ZnCaAsF (P-6m2), under 6 GPa pressure
functional: r²SCAN
theoretical E_g^dir: 2.196 eV

Na4SrSe2F2 (P4/mmm)
functional: PBE+D3(BJ)
mean atomic volume: 27.0 Å³/atom

Cr3NbTa4C4 (Pm)
functional: LDA
remark: doubtful: it includes the strain energy of another functional's geometry
formation enthalpy: -0.36 eV/atom

copper iron selenide (P3m1), +0.75% biaxial strain parallel to (0001)
functional: PET-OMat-S (machine-learned potential)
mean atomic volume: 21.6 Å³/atom
experiment: unstrained CuFeSe2 (P-42c): volume = 21.12 Å³/atom (diffraction)

Al2CuRu (P4/mmm), -2% biaxial strain parallel to (100)
functional: PET-OMat-S (machine-learned potential)
ΔE vs. the undeformed cell: 8.677 meV per atom
mean in-plane stress σ_∥ (positive = tensile): -5.293 GPa

ordered Ba0.5Ca0.5TiO3 (I-42m)
functional: PBE+U
remark: without LO-TO splitting
highest phonon wavenumber at q = 0 (without LO–TO splitting): 755 cm⁻¹

Zn2Mg6PN (P4/mmm)
functional: PET-OMat-S (machine-learned potential)
remark: without LO-TO splitting
highest phonon wavenumber at q = 0 (without LO–TO splitting): 650 cm⁻¹

Ruddlesden-Popper ZrBa2O4 (I4/mmm), uniaxially strained by -3% along [110]
functional: PBE
unit-cell edge length a: 4.182 Å
c: 13.68 Å
ρ: 5.972 g/cm³
average nearest-neighbor distance: 2.273 Å
shortest Zr–neighbor distance in the first coordination shell: 2.091 Å
d_max from Zr to its first coordination shell: 2.141 Å
experiment: unstrained ZrBa2O4 (I4/mmm): a = 4.205, c = 13.587 Å (diffraction)